compound	symmetry	case	theory	remark	result	lab value
Ti3Sn	Fm-3m, cubic	-	DFT (r2SCAN)	-	frequency of the lowest Γ-point optical mode (negative values denote imaginary frequencies) 165.6 cm⁻¹	-
CsRb4	C2/m, monoclinic	-	RPBE	doubtful	electronic DOS g(EF) 0.885 states/eV per atom	-
Hf2ZrO6	P-3m1, trigonal	-	HSE03	-	theoretical Eg (direct) 5.087 eV	-
FeTi2P2Cl2	Cm, monoclinic	-	DFT (PBE)	doubtful: the average over energy may be far from the value at the Fermi level itself, and can even change the other way	electronic density of states near the Fermi level (within about 0.2 eV) 0.808 states/eV per atom	-
SnBiSbSe4	R3m	-	rev-vdW-DF2	-	lattice parameter a 4.139 Å; c lattice constant 39.65 Å; mass per unit volume 6.481 g/cm³; mean nearest-neighbour distance 2.871 Å	-
SiO2	Ima2, orthorhombic	+0.75% axial strain in the [100] direction	HSE06@PBE	-	theoretical bandgap 7.44 eV	unstrained SiO2 (phase not stated): band gap = 9.0 eV (300 K)
HfSSe	-	freestanding sheet	WC	-	E_vac − E_CBM 5.28 eV	-
MgGeN2	P3m1, trigonal	-	revTPSS	-	theoretical bandgap 0.19 eV	MgGeN2 (Pna21): band gap = 4.28 eV (film, optical transmittance)
Na4CuTl3	P-4m2, tetragonal	-	PBE+D3(BJ)	-	electronic density of states near the Fermi level (within about 0.2 eV) 0.392 states/eV per atom	-
Cu2CoSnS4	Fmm2, orthorhombic	-	PET-OMat-S+D3(BJ) (machine-learned potential)	-	V/N 19.0 Å^3/atom	Cu2CoSnS4 (I-42m): volume = 19.63 Å³/atom (diffraction)
IrCo6	Cmcm, orthorhombic	-	DFT-LDA	doubtful: it includes the strain energy of another functional's geometry	heat of formation 0.32 eV/atom	-
PbWSe4	P2/m	-	rev-vdW-DF2	-	mass per unit volume 7.949 g/cm³; mean nearest-neighbour distance 2.596 Å; lattice parameter a 5.736 Å; unit-cell parameter b 3.525 Å; c lattice constant 7.341 Å; cell angle beta (conventional cell) 95.84 deg	-